Simulation summary

According to DFT (r2SCAN), the (100) surface of Fe2TiAl in Fm-3m has a surface energy of 2.10 J/m2. At the r2SCAN+U level, CdVO<sub>3</sub> in Pnma, No. 62 shows a net magnetic moment of 0.20 μB/atom. Measurements on CdVO3 (Pnma) find a net moment of 0.2 μB/atom (roughly, at 2 K, by SQUID magnetometry, on a polycrystal). According to DFT (r2SCAN), ZrTa<sub>2</sub>B<sub>6</sub> in P6/mmm, No. 191 has a formation energy of -0.82 eV/atom. At the hybrid DFT (HSE06) level, CuMg2V2O8 in P21/c shows a computed least direct gap of 3.74 eV. At the r2SCAN+rVV10 level, Zn<sub>2</sub>(BO<sub>3</sub>)(OH) in P2<sub>1</sub>, No. 4 shows a shear modulus of 22 GPa and a Young's modulus of 55 GPa. According to DFT (r2SCAN), β-CoGa (spin-unpolarized) has a density of 9.29 g/cm³, a cohesive energy of 3.94 eV/atom and a states at Fermi level of 0.48 per eV per atom. According to PBEsol+DMFT at 600 K with a fixed double counting, paramagnetic, Ti<sub>3</sub>Zn<sub>2</sub>Ga in P4/mmm, No. 123 (double counting: fixed, bands: pbesol, kelvin: 600) has a paramagnet's gap by DMFT of 0.0 eV, a mass enhancement by DMFT of 1.46, an electronic heat capacity coefficient γ by DMFT, per formula unit of 21.0 mJ/(mol K²), a lasting local moment by DMFT of 0.48 μB and an instantaneous local moment by DMFT of 1.765 μB. According to PBEsol+DMFT at 600 K, rutile-type MnF<sub>2</sub> has a magnetic ions' share of the states at the poorer edge of that gap of 0.00 %.